Compound	Symmetry	Case	Functional	Remark	Result	measured
ordered Hg0.2Zn0.8Te	I-4m2	-	r2SCAN-L	-	computed smallest direct gap 0.954 eV	-
Pb4SnS5	C2/m	-	HSE06	-	computed smallest direct gap 0.577 eV	-
SnO2	Ima2	-	PBEsol	doubtful: it relaxed to a cell whose proportions differ from the given one's by over 8%	computed smallest direct gap 2.359 eV	SnO2 (P42/mnm): band gap = 3.6 eV (n-type)
ordered Sc0.75Al0.25N	I4/mmm	-	HSE12s	-	computed smallest direct gap 1.578 eV	-
GaAlN2	R-3m	+2.4% uniaxial strain along [11-20]	LDA	-	computed smallest direct gap 2.379 eV	-
MgZn4SSe4	I-4m2	-	PBEsol	-	computed smallest direct gap 1.565 eV	-
Pb4Zr3O10	I4/mmm	-	HISS	-	computed smallest direct gap 3.603 eV; harmonic average of the effective mass of holes over crystal directions 0.600 m_e	-
BeZnSe2	R3m	+3% uniaxial strain along [0001], other dimensions held	HSE06	-	computed smallest direct gap 3.114 eV	-
stannite Cu2CdSiTe4	I-42m	-3% uniaxial strain along [100]	mBJ	-	computed smallest direct gap 0.954 eV	-
ZnGeS2	R3m	-	LDA (VWN)	-	computed smallest direct gap 1.432 eV	-
Na2ScInI6	R3	-	B3PW91	-	computed smallest direct gap 3.126 eV	-
ordered MgS0.5Te0.5	R3m	+4.5% shear strain between [1-100] and [0001]	HLE17	-	computed smallest direct gap 2.441 eV	-
wurtzite BeO	P63mc	-	LDA	-	computed smallest direct gap 7.578 eV	band gap = 10.6 eV (wurtzite)
In5GaP5Sb	Pmm2	-	PBEsol	doubtful: the gap is so narrow that the bands may be crossed or inverted	computed smallest direct gap 0.053 eV	-
KNa2PO3S	Cm	-1.5% biaxial strain in the (001) plane	r²SCAN	-	computed smallest direct gap 5.050 eV	-
ordered LiSe0.75S0.25	P3m1	+3.6% shear strain between [0001] and [11-20]	DD-r2SCANH	-	computed smallest direct gap 1.760 eV	-